DFT results

formula & space group & functional & volume per atom [Å³ per atom] & measured \\
\hline
G-La2Si2O7 & - & DFT-r2SCAN & 14.3 & La2Si2O7 (P-1): volume 13.17 Å³/atom (diffraction) \\
tetragonal Mg6Nb2Zn & P4/nmm & r²SCAN+rVV10 & 20.5 & - \\
rhombohedral Zn2Ti5O12 & R-3 & r²SCANh & 10.2 & - \\
cubic FeAl & P213 & revTPSS & 12.5 & FeAl (Pm-3m): volume 12.32 Å³/atom (diffraction) \\
rhombohedral LiSr6Al6TaO18 & R-3 & DFT-r2SCAN & 13.8 & - \\
hexagonal ScZrN2 & P63/mmc & r²SCAN+rVV10 & 11.6 & - \\
LiVS2 & C2/m & DFT-r2SCAN & 15.8 & LiVS2 (P-3m1): volume 15.19 Å³/atom (diffraction) \\
Sc3Ru4Sn & Im-3m & DFT-PBEsol & 15.8 & - \\
tetragonal Sc4SiPS2 & I4/mmm & DFT-PBEsol & 18.0 & - \\
monoclinic IrV3O9 & C2/c & r²SCAN+U & 15.4 & - \\
orthorhombic Ca2In & Pnma & DFT-r2SCAN & 32.1 & volume 32.53 Å³/atom (diffraction) \\
tetragonal Pb2TiVO6 & P4mm & r²SCAN+U & 13.5 & - \\
monoclinic Sr2Rh4B3 & C2 & DFT-r2SCAN & 16.2 & - \\
MnOs3Al2 & P-3m1 & DFT-r2SCAN & 13.3 & - \\
rhombohedral CrZrV2O6 & R3 & DFT-r2SCAN & 10.8 & - \\
MgNi4H5 & I4/m & DFT-r2SCAN & 6.8 & - \\
tetragonal Rb2ZnGaAs2Br & I-4m2 & DFT-r2SCAN & 27.8 & - \\
orthorhombic Na3AlAs2 & Ibam & DFT-r2SCAN & 24.1 & - \\
orthorhombic MgSiN2 & Pna21 & DFT-r2SCAN & 10.6 & - \\
monoclinic CrTaO4 & P2/m & r²SCAN+U & 11.6 & - \\
NiSi2 & Fm-3m & DFT-r2SCAN & 13.0 & volume 13.17 Å³/atom (diffraction) \\
monoclinic TbGaF4 & Cm & DFT-r2SCAN & 16.8 & - \\
chalcopyrite ZnSiSb2 & - & r²SCAN+rVV10 & 27.1 & - \\
trigonal ZrGe2O6 & P-31m & DFT-r2SCAN & 10.4 & - \\